When ordered Cs0.5Rb0.5Mg0.5Cd0.5Sb in Pmm2, no. 25 is calculated with HSE06, the computed electronic band gap is 0.8 eV.

We ran PBEsol on Ti8Co3Ni in C2/m, no. 12 (remark: doubtful: it relaxed to a cell whose proportions differ from the given one's by over 8%) and found that its computed electronic band gap is 0.0 eV.

We ran r²SCAN on Ba2Se3 (001) in P-1, no. 2 (19.5 Å slab) and found that its computed electronic band gap is 1.8 eV.

We ran PBEsol on ordered Sc0.5In1.5TiZnN in Fmmm, no. 69 and found that its computed electronic band gap is 0.0 eV.

Experiment gives AgGaSe2 (I-42d) a band gap of 1.83 eV. When AgGaSe2 in P-4m2, no. 115 is calculated with LC-ωPBE, the computed electronic band gap is 5.7 eV.

We ran r²SCAN on Ta4Nb3W3 in Amm2, no. 38 and found that its computed electronic band gap is 0.0 eV.

We ran HSE06 on HfPdGa2 in Pnma, no. 62 and found that its computed electronic band gap is 0.0 eV.

When ordered Mg0.2Cd0.8Se0.4Te0.6 (010) in Cm, no. 8 (4.5 Å slab) is calculated with HISS, the computed electronic band gap is 3.2 eV.

When the (100) surface of CdZn2SSe2 in I-4m2 (6.0 Å film) is calculated with HSE06, the computed electronic band gap is 2.6 eV.

When Co4PtNi3 (11-20) in R3m, no. 160 (5.1 Å slab) is calculated with r²SCAN, the computed electronic band gap is 0.0 eV.

When MnAl5 in P-62m, no. 189 is calculated with PBEsol+DMFT, the computed electronic band gap is 0.0 eV.

In experiments on Sb2SeTe2 (alloy, R-3m), the band gap is 0.38 eV (4.2 K, infrared transmission). We ran rVV10 on Sb2SeTe2 in P2/m, no. 10 and found that its computed electronic band gap is 0.0 eV.

When the (100) surface of KMnCl3 in P4/mbm (3.4 Å film) is calculated with HSE06+SOC (remark: not the ground state), the computed electronic band gap is 3.7 eV.

We ran LDA on OsHBr2Cl4 in C2/m, no. 12 and found that its computed electronic band gap is 0.0 eV.

When Rb3BiS4 in I-43m is calculated with revTPSS, the computed electronic band gap is 1.5 eV.

When Hf5MoRu4 (101) in P4/mmm, no. 123 (6.3 Å slab) is calculated with HSE06, the computed electronic band gap is 0.0 eV.

We ran PBEsol on Cr2Fe (010) in Fmmm, no. 69 (9.7 Å slab) and found that its computed electronic band gap is 0.0 eV.

When ordered Ba0.5Sr0.5RuIrO6 in C2, no. 5 is calculated with HSE06 (remark: doubtful), the computed electronic band gap is 1.6 eV.

We ran HSE06 on IrB3 (11-20) in P-6m2, no. 187 (5.8 Å slab) and found that its computed electronic band gap is 0.0 eV.

When Sc4Pt2AgZn (11-20) in R-3m, no. 166 (9.3 Å slab) is calculated with PBEsol, the computed electronic band gap is 0.0 eV.

We ran vdW-DF-cx on MgHf2Ni2 (100) in P4/mbm, no. 127 (14.4 Å slab) and found that its computed electronic band gap is 0.0 eV.

When Ga4P2AsSb in Cm is calculated with r²SCAN, the computed electronic band gap is 0.0 eV.

When Hf2Ni4ZnIn in P-3m1, no. 164 is calculated with HSE06, the computed electronic band gap is 0.0 eV.

When perovskite LuGaO3 (001) in Pnma, no. 62 (10.3 Å slab) is calculated with r²SCAN, the computed electronic band gap is 3.2 eV.